rock-salt NaF by PBE -> theoretical Eg 6.12 eV [measured: band gap = 11.5 eV (approximate)]
MoSSe [P-3m1], isolated sheet, 3L by rev-vdW-DF2 (remark: doubtful) -> E_vac − E_CBM 4.11 eV
AuAg [Pmmn] by SevenNet-0 (machine-learned potential) -> volume 18.1 Å³ per atom
natroxalate (NaCO2), (001)-oriented surface, slab thickness = 15.6 Å by r²SCAN -> E_surf 1.90 J/m²
CuAuSn [I4/mmm], (001)-oriented surface, slab thickness = 6.5 Å by PBEsol -> E_surf 0.89 J/m²
In5AlP4As2 [P3m1], neutral P-on-As antisite (next to 4 In), 36-atom cell, from the pure elements by LDA (remark: doubtful: it includes the strain energy of another functional's geometry) -> E_f -0.03 eV
InBNP [P3m1], (11-20) surface, 6.8 Å film by HSE03 -> E_vac − E_CBM 4.10 eV
TiSi, (001) film, about 10 Å thick, with Cu for the outermost Si by PBEsol -> average nearest-neighbour interatomic distance 2.439 Å, geometric thickness (center to center of the outermost atoms) 8.897 Å, minimum distance d_min from a substitution site to any atom in the rest of the slab 2.323 Å
ordered Na0.5Li0.5Ga4 [C2/m], (010)-oriented surface, slab thickness = 8.4 Å by PBEsol -> work function φ 3.93 eV
ordered Cd0.75Zn0.25O [C2/m], (010)-oriented surface, slab thickness = 6.6 Å by MACE-MPA-0 (machine-learned potential) -> E_surf 1.00 J/m²
PbCdSSe [R3m], V_Pb^0 defect, supercell size: 28 atoms by PBEsol (remark: doubtful) -> net spin magnetization integrated over the cell 0.359 μ_B, largest local magnetic moment (spin contribution) 0.055 μ_B
BiSbS2I2 [Pmc2_1] by PBEsol+D3(BJ) -> theoretical minimum direct band gap 1.413 eV
Zr [Fm-3m], (001) surface, 9.1 Å film by PBE -> theoretical Eg 0.00 eV [measured: bulk Zr (P63/mmc): band gap = 0 eV (a metal, no gap)]
ordered Si0.5Ge0.5O2 [Cmmm], (100)-oriented surface, slab thickness = 6.1 Å by MACE-MPA-0 (machine-learned potential) -> E_surf 0.93 J/m²
HfWTe8 [P422], (100)-oriented surface, slab thickness = 6.6 Å by PBE -> work function φ 4.55 eV
ordered AlP0.5As0.5 [R3m], (11-20)-oriented surface, slab thickness = 9.9 Å by HSE06 -> IP 5.95 eV
Co2AgCu2 [C2/m] by EAM (force field) (remark: without LO-TO splitting) -> top zone-centre optical mode 232 cm⁻¹
CdHgSeTe [R3m] by Stillinger-Weber (force field) -> volume 30.9 Å³ per atom
A-type Sc2O3, (0001)-oriented surface, slab thickness = 5.5 Å by PBE -> E_vac − E_CBM 3.17 eV
MgCd2ZnTe4 [Cm], (010)-oriented surface, slab thickness = 4.6 Å by PW91 -> E_vac − E_CBM 3.16 eV
Co [Fm-3m], Ni substituting for Co, 1 in 27 by PBEsol -> density of states within about 0.4 eV of the Fermi energy 1.132 states/eV per atom, spin polarization around the Fermi energy -62.59 %, net spin magnetization integrated over the cell 42.88 μ_B, largest local magnetic moment (spin contribution) 1.633 μ_B
2H-GaSb, (10-10)-oriented surface, slab thickness = 11.4 Å by PBE -> IP 4.49 eV [measured: GaSb (F-43m): ionisation energy = 4.8 eV (photoemission threshold)]
Ga5PAs4 [R3m], (11-20) surface, 7.9 Å film by PBEsol -> average nearest-neighbour interatomic distance 2.406 Å, distance between the top and bottom atomic planes of the slab 6.582 Å, minimum interatomic distance 2.324 Å
CaSnF6 [R-3], In substituting for Sn, 1 in 4 by PBE -> ΔE_sub 3.64 eV
Hf2Zr3NbN6 [P2/m], C_N defect (next to 1 Hf, 1 Nb and 4 Zr), on 1 of 12 sublattice sites by PBEsol -> ΔE_sub 1.67 eV
Nb4Co4Sn3Pb [P-43m], As_Sn defect, on 1 of 6 sublattice sites by PBE (remark: doubtful: it includes the strain energy of another functional's geometry) -> ΔE_sub -0.19 eV
Cu3Al5 [Pm], Ag_Cu defect (next to 9 Al and 3 Cu), 16.7% Ag-doped by PBE -> unit-cell edge length a 4.631 Å, unit cell dimension b 2.816 Å, lattice constant c 9.270 Å, mean dopant–neighbour distance over the 12 closest atoms 2.782 Å, relative change in mean atomic volume 3.005 %
HfSnS2Se2 [Pm], isolated sheet, 2L by PBE+D3(BJ) (remark: doubtful) -> work function φ 5.78 eV
YSc4N5 [I4/m], (110)-oriented surface, slab thickness = 20.4 Å by PET-MAD-S 1.6 (machine-learned potential) -> E_surf 2.05 J/m²
TiTaC2 [R-3m], (11-20) surface, 4.6 Å film by PBEsol -> average nearest-neighbour interatomic distance 2.131 Å, distance between the top and bottom atomic planes of the slab 3.125 Å, minimum interatomic distance 2.078 Å
LiInSe2 [Pna21] by PBEsol -> volume 25.9 Å³ per atom
InGaSSe [Cm] by PET-OMAD-S+D3(BJ) (machine-learned potential) -> incompressibility 37 GPa